crystal & symmetry & case & experiment & functional & remark & result \\
\hline
RhAgCu$_{2}$ & Pmm2 & - & - & r2SCAN+rVV10 & - & density of states within about 0.2 eV of the Fermi level 0.673 states/eV per atom \\
Na$_{6}$AsPS$_{8}$ & Pm & -1% uniaxial strain along [001] & - & HSE06 & - & theoretical band gap 3.46 eV \\
Cs$_{2}$PdIClBr$_{2}$ & Pm & - & - & PBEsol+DMFT & - & largest lasting moment of a d shell in the paramagnet 0.023 μB; largest instantaneous moment of a d shell 0.792 μB \\
Mo2Pd2GeSi & Pmc21 & - & - & HSE06 & - & volume 14.5 Å³ per atom \\
Cd$_{3}$Hg$_{2}$ZnSe$_{6}$ & P3m1 & on the lattice of Cd3Hg2ZnS6 & - & HSE06 & - & theoretical smallest direct gap 0.977 eV \\
CaInSbSe & R3m & - & - & HSEsol & - & theoretical band gap 1.10 eV \\
ordered PbMg$_{0.5}$Zn$_{1.5}$S$_{3}$ & Pm & - & - & LDA & doubtful: it includes the strain energy of another functional's geometry & energy of formation -0.81 eV per atom \\
SnPtS4 & P-3m1 & - & - & LDA & - & theoretical band gap 0.41 eV \\
InGa$_{5}$BP$_{7}$ & R3m & - & - & PET-OMAD-S (machine-learned potential) & - & energy of formation -0.24 eV per atom \\
FeGa$_{6}$Ge$_{2}$ & P$\bar{6}$2m & on the lattice of FeAl6Ge2 & - & LDA & - & density of states within about 0.2 eV of the Fermi level 0.327 states/eV per atom \\
CuTlSe2 & P-4m2 & - & - & r2SCAN & - & bulk modulus 53 GPa \\
Sc$_{3}$CoGa$_{3}$Ge$_{2}$ & P$\bar{6}$2m & - & - & r2SCAN+rVV10 & - & volume 16.5 Å³ per atom \\
ordered AuGaS$_{1.5}$Te$_{0.5}$ & C2 & - & - & MACE-MPA-0 (machine-learned potential) & without LO-TO splitting & top optical phonon 289 cm⁻¹ \\
TiNbGaC & P$\bar{6}$m2 & - & - & PBEsol+DMFT & - & largest lasting moment of a d shell in the paramagnet 0.064 μB; largest instantaneous moment of a d shell 1.693 μB; mass enhancement of the quasiparticles 1.094 \\
Y$_{2}$Zr$_{2}$Rh$_{3}$ & R$\bar{3}$m & - & - & r2SCAN+rVV10 & - & density of states within about 0.2 eV of the Fermi level 0.534 states/eV per atom \\
ordered Cd$_{0.25}$Hg$_{0.25}$Zn$_{0.5}$S & I$\bar{4}$2m & - & - & GLLB-SC & - & mean electron mass 0.15 electron masses \\
K$_{2}$SnF$_{6}$ & Fm$\bar{3}$m & - & - & PBEsol & - & energy of formation -2.72 eV per atom \\
Ba$_{4}$RhP & C2/m & +1.6% biaxial strain in the (001) plane & - & r2SCAN & - & lattice constant a 16.33 Å; lattice constant b 4.656 Å; lattice constant c 7.920 Å; density 3.836 g/cm³; mean distance to the nearest neighbour 3.080 Å; shortest distance from P to its first shell of neighbours 3.135 Å \\
Y3MnAl3Si2 & P-62m & - & - & LDA & - & density of states within about 0.2 eV of the Fermi level 0.616 states/eV per atom; spin polarisation near the Fermi level -56.16 %; largest spin moment on one atom 2.066 μB \\
LiHg2InSe2S2 & P-4 & +2% biaxial strain in the (001) plane, other dimensions held & - & mBEEF & - & theoretical smallest direct gap 1.057 eV \\
ordered Mg$_{0.5}$Cd$_{0.5}$Se & Amm2 & +1% biaxial strain in the (100) plane, other dimensions held & - & DD-r2SCANH & - & theoretical band gap 2.86 eV \\
IrCuO$_{4}$ & Cmmm & - & - & LDA & doubtful & volume 10.0 Å³ per atom \\
C$_{2}$H$_{4}$N$_{4}$ & P2$_{1}$/c & at 1 GPa & C2H4N4 (P21/c) at ambient pressure: volume = 10.23 Å³/atom (200 K, diffraction) & rVV10 & - & volume 9.8 Å³ per atom \\
CoNiAgCu & Pmm2 & -0.5% uniaxial strain along [001] & - & r2SCAN & - & uniaxial stress, positive in tension -0.818 GPa \\